Hf₄Fe₄Au₂Rh₂AlIn₃ (No. 42) was studied in PET-OMat-S (machine-learned potential), where its average volume per atom equals 16.5 Å³ per atom.

Within DFT-LDA, MoVS₄ (No. 160) is found to have a D(E) averaged from about 0.2 eV below to about 0.2 eV above E_F of 0.531 states/eV per atom.

Ag₃Au₃O₄ (No. 166) (+3.6% uniaxial strain parallel to [0001]) was studied in DFT (r2SCAN), where its average volume per atom equals 16.9 Å³ per atom.

In₁₃C₂ (No. 166) was studied in DFT (PBEsol), where its incompressibility equals 46 GPa.

Zr₆AgZn (No. 200) was studied in PET-OMat-S (machine-learned potential), where its softest optical mode frequency at q = 0 (negative if unstable) equals 95.50 1/cm.

Mn2FePt9 (P-3m1) was studied in PBEsol+DMFT, where its maximum long-time d-shell magnetic moment in the paramagnetic phase equals 4.008 μ_B and its maximum instantaneous local moment of a d shell equals 4.109 μ_B.

Within PET-MAD-S 1.6 (machine-learned potential), SnPd₂Cu (No. 123) is found to have a C44 of 56.90 GPa, a VRH Poisson's ratio of 0.342, a longitudinal sound velocity v_l (polycrystalline) of 4.130 km/s, a shear sound speed (polycrystalline) of 2.022 km/s and a Debye temperature Θ_D from the average sound velocity of 271.6 K.

Within LAK, Ti₃MoCo₃Al (No. 187) is found to have a D(E) averaged from about 0.2 eV below to about 0.2 eV above E_F of 0.788 states/eV per atom.

1T-ZrTe2 (P-3m1) (+2% uniaxial strain along [11-20]) was studied in r2SCAN+D3(BJ), where its average transverse strain equals -0.444 %.

Within optB88-vdW, AuPd3 (Cmmm) (at 4.5 GPa) is found to have a D(E) averaged from about 0.2 eV below to about 0.2 eV above E_F of 1.487 states/eV per atom and a Fermi-surface average of v_F of 2.646 10⁵ m/s.

Within rev-vdW-DF2, Li₂RhGa (No. 216) (+2.4% biaxial strain parallel to (001)) (remark: without LO-TO splitting) is found to have a highest phonon wavenumber at q = 0 (without LO–TO splitting) of 428 1/cm.

Hg₄SSe₂Te (No. 121) was studied in DFT (PBEsol), where its E_f equals -0.17 eV per atom.

Zr₃S₂Se₂Te₂ (No. 156) (keeping the Mo₃S₂Se₂Te₂ lattice) was studied in rev-vdW-DF2, where its D(E) averaged from about 0.2 eV below to about 0.2 eV above E_F equals 0.663 states/eV per atom.

Within DFT (PBEsol), Ru₅Co₇ (No. 156) is found to have a calculated E_gap of 0.00 eV.

Within DFT-LDA, Mo3WS12 (Cm) is found to have an effective mass of electrons of 0.96 m0.

Within hybrid DFT (HSE06), Hf₄InC₂Sb (No. 187) is found to have a calculated E_gap of 0.00 eV.

MnAl₄ (No. 87) was studied in hybrid DFT (HSE06) (remark: doubtful; without LO-TO splitting), where its highest phonon wavenumber at q = 0 (without LO–TO splitting) equals 291 1/cm.

C₆H₄Br₂O₂Se (No. 7) (at a pressure of 2 GPa) was studied in r2SCAN+D3(BJ), where its effective mass of electrons equals 1.01 m0.

Ba₃Ge₄ (No. 71) was studied in DFT (PBEsol), where its average volume per atom equals 29.4 Å³ per atom. As measured, Ba3Ge4 (Cmmm) has a volume of 31.12 Å³/atom (diffraction).

Within DFT (PBEsol), GeAs₂O₇ (No. 176) (keeping the SiAs₂O₇ lattice) (remark: doubtful) is found to have a hole effective mass m_h* harmonically averaged over directions of 3.045 m0.

Fe7Ni (I4/mmm) was studied in RPA@PBEsol (remark: doubtful: it includes the strain energy of another functional's geometry), where its E_f equals 0.02 eV per atom.

Within DFT (PBEsol), Ti2CrIr2CuGa2 (P-4m2) (P-4m2 order with 67% unlike pairs) is found to have an average volume per atom of 13.6 Å³ per atom.

Within HLE17, RbGaP (No. 12) is found to have a hole effective mass m_h* harmonically averaged over directions of 0.507 m0.

Within r2SCAN-L, Ta₅Mo (No. 65) is found to have a D(E) averaged from about 0.2 eV below to about 0.2 eV above E_F of 1.132 states/eV per atom.